DFT results

CuCoCr4S8 (F-43m) was studied in r2SCAN linear response, where its magnon bandwidth by linear response equals 108 meV, its Curie-Weiss temperature by linear response equals -42 K and its mean-field Curie temperature by linear response equals 436 K. Sr3P4O13 (P1) was studied in DD-r2SCANH with spin-orbit coupling, where its calculated band gap equals 9.4 eV. Within r²SCAN, Ti3Cr3SbAs2 (P-62m) is found to have a magnetic moment of 0.8 μB/atom. Within r²SCAN, NbNi8 (I4/mmm) is found to have a magnetic moment of 0.3 μB/atom. LuYTa2O8 (C2) was studied in PBE0, where its formation energy equals -3.4 eV/atom. ThTi2N4 (Cmmm) was studied in r²SCAN, where its volume equals 13 Å³/atom. In experiments on BaCr2As2 (I4/mmm), the ordered moment is 1.88 μB (ThCr2Si2 type tetragonal, for Cr, 2 K, powder neutron diffraction). BaCr2As2 (I4/mmm) was studied in PBE, where its largest atomic moment equals 2.54 μB, its magnetisation equals 0.00 T, its size of the spin polarisation at Fermi level equals 0.0 % and its lead of parallel spins over the best other order equals -121 meV per magnetic atom. Within r²SCAN, LaIr2Al2 (P4/nmm) is found to have a magnetic moment of 0.0 μB/atom. Within r²SCAN, ThCl2F2 (C2/m) is found to have a formation energy of -3.4 eV/atom. Within r²SCAN, BaIr4Ge4 (I4/m) is found to have a calculated band gap of 0.0 eV. Within r²SCAN, PaPtGe (P63/mmc) is found to have a density of 13.52 g/cm³, an energy above competing phases of 25 meV/atom, a cohesive energy of 6.25 eV/atom and a states at Fermi level of 0.79 per eV per atom. Within r²SCAN, VMoCr2Ge (Amm2) is found to have a bulk modulus of 147 GPa. Mn3RhB (P4mm) (non-spin-polarized) was studied in PBE, where its formation energy equals 0.1 eV/atom. Within r²SCAN, Pt2SeBr2 (C2/c) is found to have a formation energy of -0.4 eV/atom. Li2RhAl (F-43m) was studied in PBE, where its magnetic moment equals 0.0 μB/atom. Within PBE, ZnIn2S4 (Cmmm) is found to have a magnetic moment of 0.0 μB/atom.